With HSE06@PBE, we obtain for the neutral F vacancy in CaF2 (space group Fm-3m, #225) (24-atom host supercell) a calculated widest DOS gap near the Fermi level EF of 6.888 eV, a calculated gap between the highest occupied and lowest unoccupied levels of 1.413 eV, a total magnetization of the cell of 1 μB and a highest spin magnetic moment among all atomic sites of 0.029 μB. Measurements on undoped CaF2 (Fm-3m) find a band gap of 12.0 eV.
Calculations on Ti2CSi (space group Imm2, #44) with PET-OMAD-S (machine-learned potential) yield a compression modulus of 187 GPa.
Calculations on ordered InSe0.5S0.5 (space group R3m, #160) with r2SCAN+rVV10 yield a direction-averaged hole mass mh (harmonic mean) of 0.238 m0.
Calculations on a sheet of Hf2SSe2Te (space group Pm) (1 layer) with r2SCAN+D3(BJ) yield a cleavage energy Ecl of 0.3 J m⁻².
With LDA, we obtain for the (110) surface of B2 NiAl (space group Pm-3m) (10.1 Å film) (remark: doubtful: it includes the strain energy of another functional's geometry) a γ_surf of 2.0 J m⁻².
Calculations on a (11-20)-oriented surface of rhombohedral GeSe (t_film = 21.5 Å) with LDA yield a calculated direct gap Eg,dir of 0.410 eV. Experimentally, bulk GeSe (orthorhombic layered, Pnma) has a smallest direct gap of 1.21 eV (300 K, photoreflectance).
With MACE-MPA-0 (machine-learned potential), we obtain for a (001)-oriented surface of FeSi-type RhGe (t_film = 7.3 Å) a γ_surf of 1.1 J m⁻².
Calculations on Al4SbPAs2 (space group Pm, #6) with PBE yield an atomic volume of 24 Å³/atom.
With AM05, we obtain for hcp K (space group P6_3/mmc, #194) a density of electronic states g(E) within roughly 0.2 eV on either side of the Fermi level of 0.739 states/eV per atom and a Fermi-surface average of vF of 7.957 10⁵ m/s.
Calculations on neutral Pd on the Co site in PdCoTe4 (space group P2/m, #10) (-1.6% biaxial epitaxial strain on (001), i.e. {10-10} of the hexagonal parent, 24-atom simulation cell) with LDA yield a density of electronic states g(E) within roughly 0.4 eV on either side of the Fermi level of 0.434 states/eV per atom.
With PBE0@PBE, we obtain for the (100) surface of HfGeO4 (space group Cmmm) (6.5 Å film) an electron affinity (EA) of 5.4 eV.
With PBEsol, we obtain for the neutral N vacancy (site 2 of 2) in NbTaN (space group P31m, #157) (27-site supercell, all Δμ = 0 relative to the elemental phases) a defect formation energy of 4.0 eV.
Calculations on a sheet of VSe2 (space group P-3m1, #164) (2-layer) with PBE+D3(BJ) yield a cleavage energy Ecl of 0.6 J m⁻².
Calculations on a (100)-oriented surface of Ga3As2Sb (space group I-4m2, #119) (t_film = 6.2 Å) with PBE (remark: doubtful) yield a work function φ of 4.6 eV.
Calculations on Sn2GeSiO8 (space group Cmmm, #65) with HSE06+D3(BJ) yield a calculated widest DOS gap near the Fermi level EF of 2.916 eV and a calculated gap between the highest occupied and lowest unoccupied levels of 2.916 eV.
Calculations on a sheet of ordered SnS1.5Se0.5 (space group Pmn2_1, #31) (1-layer) with PET-OMat-S+D3(BJ) (machine-learned potential) yield a heat of formation of -0.4 eV/atom.
Calculations on CdCaF4 (space group R-3m, #166) with PBEsol yield an atomic volume of 13 Å³/atom.
Calculations on C-site N (site 2 of 2) in 4H-SiC (1/16 substitution) with revPBE (remark: doubtful) yield a total magnetization of the cell of 0.188 μB and a highest spin magnetic moment among all atomic sites of 0.010 μB.
With r2SCAN, we obtain for ZnMg2Si2GeP6 (space group Cm, #8) a ρ of 2.839 g cm⁻³, an average nearest-neighbor distance ⟨dNN⟩ of 2.276 Å, a unit cell dimension a of 6.685 Å, a cell parameter along the b axis of 11.59 Å, a lattice parameter c of 6.473 Å and a conventional-cell β of 90.13 deg.
With MACE-MPA-0 (machine-learned potential), we obtain for the neutral Cu vacancy in NiAs-type CuSn (space group P6_3/mmc, #194) (Cu-rich limit, 32-atom supercell) a defect formation energy of 0.5 eV.
Calculations on a (100)-oriented surface of BiCuOTe (space group P4/nmm, #129) (t_film = 4.1 Å) with PBE yield a γ_surf of 0.2 J m⁻².
With PBE+D3(BJ), we obtain for neutral Ga on the Se site (site 1 of 2) in Ga3InSe2S2 (space group P3m1, #156) (32-site supercell, all Δμ = 0 relative to the elemental phases) (remark: doubtful) a defect formation energy of 2.9 eV.
With MACE-MPA-0+D3(BJ) (machine-learned potential), we obtain for a sheet of ZnSn3O4 (space group Amm2, #38) (1-layer) a heat of formation of -1.3 eV/atom.
With LDA, we obtain for RuAl2 (space group Fm-3m, #225) a heat of formation of -0.3 eV/atom.